Computed values

r2SCAN run on rocksalt strontia, -0.5% strain applied along the [110] axis finished: computed band gap = 3.74 eV [experimental value: unstrained SrO (Fm-3m): band gap 5.7 eV]
HSE06 run on trigonal ordered Ga0.5Al1.5BAs3 [P3m1] finished: computed band gap = 0.96 eV